DFT results

With PET-MAD-S 1.6 (machine-learned potential), we obtain for a free-standing 2D crystal of dibismuth triselenide (Bi<sub>2</sub>Se<sub>3</sub>) (biaxial strain ε<sub>∥</sub> = +1%) an energy relative to the unstrained cell of 1.379 meV/atom and a mean in-plane stress, positive in tension of 0.717 N/m.

Calculations on Ni<sub>4</sub>Ta<sub>3</sub> in R-3, rhombohedral with EAM (force field) yield a volume of 13.3 Å³/atom.

Calculations on a free-standing 2D crystal of HfSe<sub>8</sub>Sn<sub>2</sub>Zr (+2.4% in-plane uniaxial strain perpendicular to the shortest lattice vector, other dimensions fixed) with GGA-PBEsol yield a mean distance to the nearest neighbour of 2.676 Å, a height between the outermost atoms of 3.136 Å, a shortest distance from Se to its first shell of neighbours of 2.659 Å and a longest distance from Se to its first shell of neighbours of 2.797 Å.

Calculations on AlAs<sub>2</sub>Ga<sub>2</sub>P in I-4m2, tetragonal (-3.6% biaxial strain parallel to (100)) with GW (G0W0@PBE) yield a calculated band gap of 1.22 eV.

Calculations on a free-standing 2D crystal of BiGeS<sub>4</sub>Sb with HSE06@PBE yield a calculated band gap of 1.18 eV.

With rVV10, we obtain for boron monoarsenide (BAs) in P6<sub>3</sub>/mmc, hexagonal (remark: doubtful) a lowest optical phonon at the zone centre (negative if imaginary) of 27.72 cm⁻¹.

With LDA, we obtain for 1T-TiTe2 in P-3m1 (+3% biaxial strain in the (0001) plane, other dimensions held) a lowest optical phonon at the zone centre (negative if imaginary) of 100.7 cm⁻¹.

Calculations on theta-CuGa<sub>2</sub> ([110] axis strained uniaxially by +1.5%) with LDA yield a density of states within about 0.2 eV of the Fermi level of 0.245 states/eV per atom, a mean Fermi velocity of 11.30 10⁵ m/s, an energy relative to the unstrained cell of 1.509 meV/atom and a uniaxial stress, positive in tension of 2.148 GPa.

With r²SCAN, we obtain for hieratite (KSF) (+2% biaxial strain parallel to (001)) a lowest optical phonon at the zone centre (negative if imaginary) of 53.06 cm⁻¹, a mean electronic relative permittivity of 1.846, a long-wavelength refractive index (mean over directions) of 1.359 and a birefringence (extraordinary less ordinary index) of -0.002. Experimentally, unstrained K2SiF6 (I1_1 type, Fm-3m) has a refractive index of 1.3391 (at 589 nm).

With GGA-PBE, we obtain for TiSi3O8 in C2/m (on the lattice of GeSi3O8) (remark: doubtful) a mean electron mass of 2.31 m_e.

With GGA-PBEsol, we obtain for a free-standing 2D crystal of HfSSe an ionization energy of 5.70 eV.

With GFN1-xTB (tight binding), we obtain for 3C-carborundum in F-43m, cubic (+1.5% biaxial strain parallel to (001)) a calculated smallest direct gap of 3.798 eV. In the lab, unstrained SiC (3C, F-43m) shows a smallest direct gap of 5.8 eV (X5v-X1c critical point transition, assigned with band calculation, reflectivity).

With GGA-PBE, we obtain for Sc3InN4 in C2/m (at 6 GPa) a volume of 11.6 Å³/atom.

Calculations on a free-standing 2D crystal of MoS<sub>2</sub>SnTe<sub>2</sub> (using the MoReS<sub>2</sub>Te<sub>2</sub> cell parameters) with PBE+rVV10L yield a density of states within about 0.2 eV of the Fermi level of 0.447 states/eV per atom.

With GGA-PBEsol, we obtain for Ge<sub>3</sub>Si<sub>2</sub>Sn in I-4m2, tetragonal a volume of 23.5 Å³/atom.

Calculations on LiVO2 in R-3m (-3% uniaxial strain along [0001], other dimensions held) with GGA-PBEsol (remark: without LO-TO splitting) yield a top optical phonon of 629 cm-1.

Calculations on ThOs2Ge2 in I4/mmm with r²SCAN yield a volume of 18.4 Å³/atom.

With GGA-PBE, we obtain for a free-standing 2D crystal of CuO<sub>2</sub>Pb a density of states within about 0.2 eV of the Fermi level of 0.244 states/eV per atom.

Calculations on MnP-type nickel monosilicide in Pnma, orthorhombic (under an applied pressure of 6 GPa) with GGA-PBE yield a density of states within about 0.2 eV of the Fermi level of 0.244 states/eV per atom.

Calculations on Ga<sub>2</sub>InSb<sub>3</sub> in P3m1, trigonal with PET-MAD-S 1.6 (machine-learned potential) (remark: without LO-TO splitting) yield a top optical phonon of 212 cm-1.

Calculations on SSe<sub>3</sub>V<sub>2</sub> in P3m1, trigonal (+2% biaxial (0001) strain at constant perpendicular cell length) with optB86b-vdW yield a net moment of 0.28 μB/atom.

With GGA-PBEsol, we obtain for a sheet of TaSSe (on the lattice of MoSSe) a density of states within about 0.2 eV of the Fermi level of 0.876 states/eV per atom.

With WC, we obtain for KLaO<sub>6</sub>Sn<sub>2</sub> in P4/mmm, tetragonal (under an applied pressure of 5 GPa) a calculated smallest direct gap of 1.756 eV.

With HSE06@PBE, we obtain for monoclinic zirconium(IV) oxide (+0.75% biaxial strain parallel to (001)) a calculated smallest direct gap of 5.596 eV. In the lab, unstrained ZrO2 (monoclinic, P21/c) shows a smallest direct gap of 5.3 eV (electron energy loss spectroscopy).

Calculations on cubic perovskite calcium titanium trioxide (under an applied pressure of 1.5 GPa) with r²SCAN yield a calculated band gap of 2.35 eV. In experiments on CaTiO3 (Pnma) at ambient pressure, the band gap is 3.62 eV.

With LDA, we obtain for GeO<sub>6</sub>Si<sub>2</sub> in C222, orthorhombic (-0.5% biaxial strain parallel to (001)) a longest distance from O to its first shell of neighbours of 1.719 Å and a strain normal to the (001) plane of 0.623 %.

Calculations on PtNiSi2 in Pmn21 (+0.8% biaxial strain in the (100) plane) with GGA-PBE yield a lattice constant a of 3.482 Å, a lattice constant b of 5.448 Å, a lattice constant c of 5.891 Å, a density of 9.212 g/cm³, a mean distance to the nearest neighbour of 2.371 Å and a shortest distance from Pt to its first shell of neighbours of 2.368 Å.

Calculations on GeSiO4 in Cmmm (-2% biaxial strain in the (001) plane) with LDA yield a calculated smallest direct gap of 3.160 eV.

With r²SCAN, we obtain for CoNi<sub>2</sub>RuSi<sub>8</sub> in Cmmm, orthorhombic (+2.25% biaxial (001) strain at constant perpendicular cell length) a density of states within about 0.4 eV of the Fermi level of 0.261 states/eV per atom, an energy relative to the unstrained cell of 16.13 meV/atom and a mean in-plane stress, positive in tension of 8.173 GPa.

Calculations on hexagonal zinc telluride in P6<sub>3</sub>mc, hexagonal with PBE+D3(BJ) yield a bulk modulus of 50 GPa. In experiments on ZnTe (cubic ZnS type, F-43m), the bulk modulus is 51 GPa (mean cation polyhedral modulus, equals crystal's by symmetry).

Calculations on As<sub>3</sub>GaIn<sub>2</sub> in P3m1, trigonal (ordered, space group P3m1, 17% unlike pairs) with PBE0 (remark: doubtful: the cells may be in different spin or electronic states, so their differences needn't come from the stated change) yield a calculated smallest direct gap of 0.819 eV.

With Stillinger-Weber (force field), we obtain for Cd<sub>2</sub>S<sub>3</sub>Zn in Imm2, orthorhombic a bulk modulus of 65 GPa.